Ge1 S4 Sb1 Y1 (I-4m2, No. 119), constrained to the GeBiSbS4 lattice by GGA-PBEsol => mean NN distance 2.689 Å, mean distance d_avg of the 6 nearest atoms from the Y site 2.729 Å
K2NiF6 (Fm-3m) by GGA-PBE => E_f -2.22 eV per atom; vs experiment: formation enthalpy = -1963 kJ/mol, or -2.261 eV per atom (at 298 K, by solution calorimetry)